Calculated properties

As measured, CeRh3 (Pm-3m) has a = 4.023 Å (diffraction).
Task: estimate the vdW-DF3-opt2 result for CeRh3 [Pm-3m].
Answer: length of lattice vector a 4.031 Å

Q: What does r2SCAN0 give for LaAl [Cmcm, no. 63]?
A: The E_form is -0.5 eV per atom.

As measured, UAl3 (Pm-3m) has a formation enthalpy of -0.2734 eV/atom (cubic, 298 K).
Task: estimate the PBE+D3 result for L12 uranium trialuminide.
Answer: E_form -0.1 eV per atom

Q: What does r²SCAN give for Ni3Sn4 [C2/m]?
A: The cohesion energy is 4.03 eV per atom.

Task: estimate the vdW-DF2 result for NdAlGe [I41md].
Answer: E_form -0.6 eV per atom

In experiments on NdAlO3 (R-3c), the volume is 10.69 Å³/atom (diffraction).
Task: estimate the RPBE result for NdAlO3 [R-3c].
Answer: volume per atom 11 Å^3/atom

Q: What does RPA give for Pd₂Al [Pnma, no. 62] (using the r²SCAN-relaxed structure)?
A: The E_form is -0.8 eV per atom.

Experimentally, Sn2Ta2O7 (Fd-3m) has a = 10.48 Å (pyrochlore).
Task: estimate the LAK result for pyrochlore Sn₂Ta₂O₇.
Answer: length of lattice vector a 10.729 Å

Experiment gives CaWO4 (I41/a) a highest zone-centre phonon of 912 cm⁻¹ (scheelite, quoted from earlier observation).
Task: estimate the r2SCAN, harmonic result for CaWO4 [I41/a] (remark: without LO-TO splitting).
Answer: highest Γ-point phonon frequency 925 cm⁻¹

In experiments on AlO(OH) (Pmn21), the bulk modulus is 152 GPa (powder, static compression).
Q: What does LAK give for aluminium oxide hydroxide [Pmn2₁, no. 31]?
A: The K0 is 156 GPa.

Task: estimate the rVV10 result for copper iron diselenide [P4̄2m, no. 111].
Answer: computed band gap 0.2 eV

Experimentally, Ni3V2O8 (Cmce) has an ordered moment of 2.4 μB (single crystal, for Ni, 0.1 K, single-crystal neutron diffraction).
Q: What does PBE0 give for nickel orthovanadate [Cmce, no. 64]?
A: The local spin moment on Ni is 1.70 μ_B.

Task: estimate the HSE06+D3 result for NaYbP2S6 [P-1].
Answer: local spin moment on Yb 0.98 μ_B

Q: What does HSE06+D3 give for orthorhombic YTiO₃?
A: The polycrystalline shear modulus G is 82.6 GPa, the Young's modulus (isotropic average) is 218 GPa, the Poisson's ratio (polycrystalline average) is 0.321, the second-order elastic constant C11 is 331 GPa, the second-order elastic constant C12 is 169 GPa and the second-order elastic constant C13 is 177 GPa.

Task: estimate the r2SCANh result for Ba₃InS₄Cl [I4/mcm, no. 140].
Answer: computed direct gap Eg^dir 4.03 eV

Experiment gives GdFeO3 (Pnma) a saturation moment per atom of 0.0098 μB (orthoferrite, in a saturating field, weak ferromagnetic moment of canted antiferromagnet).
Task: estimate the GGA-PBE result for gadolinium ferrite [Pnma, no. 62] (remark: in its own antiferromagnetic order).
Answer: net magnetization 0.0 μB/atom

When InGaO3 (β-Ga2O3 type, C2/m) is measured, the band gap is 3.3 eV (approximate).
Q: What does HSE give for hexagonal InGaO₃ [P6₃/mmc, no. 194]?
A: The computed band gap is 3.3 eV.

In experiments on CsCuZrS3 (Cmcm), a = 3.781 Å (single crystal, 293 K, single-crystal X-ray diffraction, on the paper's own axes).
Q: What does B3LYP give for CsCuZrS₃ [Cmcm, no. 63]?
A: The length of lattice vector a is 3.863 Å, the cell parameter along the b axis is 15.847 Å and the c-axis length is 10.014 Å.

As measured, BaGe2 (orthorhombic, Pnma) has a band gap of 1.0 eV.
Q: What does HISS give for ThSi2-type BaGe2 [I41/amd] (on the r2SCAN structure)?
A: The computed band gap is 0.0 eV.

Experimentally, YPtSb (F-43m) has a = 6.532 Å (powder).
Q: What does r2SCAN+D3 give for YPtSb [F-43m]?
A: The length of lattice vector a is 6.551 Å.

Task: estimate the GGA-PBE result for KSb₅S₈ [Pc, no. 7].
Answer: E_form -0.4 eV per atom

In experiments on SrTiO3 (Pm-3m), the smallest direct gap is 3.75 eV (perovskite, ellipsometry).
Q: What does GGA-PBE give for cubic strontium titanium trioxide [Pm3̄m, no. 221]?
A: The computed direct gap Eg^dir is 2.20 eV.

Experiment gives AgI (P63mc) a formation enthalpy of -62 kJ/mol (at 298 K, from a thermochemical table).
Task: estimate the PBE0 result for beta-AgI [P63mc].
Answer: E_form -0.4 eV per atom

Q: What does RPBE give for GdFe3(BO3)4 [R32]?
A: The second-order elastic constant C33 is 175 GPa, the second-order elastic constant C44 is 37.2 GPa and the second-order elastic constant C66 is 57.7 GPa.